First-principles data

r²SCANh gives Ba3Ta2O8 (R-3m, #166) an average volume per atom of 17 Å^3/atom. HSE06 gives Ca3Ta2O8 (I41/a) an average volume per atom of 13 Å^3/atom. Experimentally, Ca5Sb3 (P63/mcm) has a volume of 31.02 Å³/atom (diffraction). r2SCAN gives Ca5Sb3 (P63/mcm, #193) an average volume per atom of 31 Å^3/atom. As measured, YCu2 (Imma) has a volume of 18.07 Å³/atom (diffraction). r2SCAN predicts that YCu2 (Imma, #74) has an average volume per atom of 18 Å^3/atom. r2SCAN predicts that Ca2RhZn6 (P-3m1) has an average volume per atom of 18 Å^3/atom. r2SCAN predicts that ScGeSi (Cmcm, #63) has an average volume per atom of 18 Å^3/atom. r2SCAN gives LaTaN3 (P21/c, #14) an average volume per atom of 14 Å^3/atom. r2SCAN predicts that Ta6GaC4 (Cmcm, #63) has an average volume per atom of 13 Å^3/atom. r²SCAN+rVV10 gives Sr4Cu2O7 (Cmmm, #65) an average volume per atom of 16 Å^3/atom. Measurements on Sr2Ti6O13 (C2/m) find a volume of 12.38 Å³/atom (diffraction). r2SCAN predicts that Sr2Ti6O13 (C2/m, #12) has an average volume per atom of 12 Å^3/atom. r2SCAN predicts that Zr5C3As2 (R-3m) has an average volume per atom of 16 Å^3/atom. r²SCAN0 gives La3In5O12 (Ia-3d, #230) an average volume per atom of 15 Å^3/atom.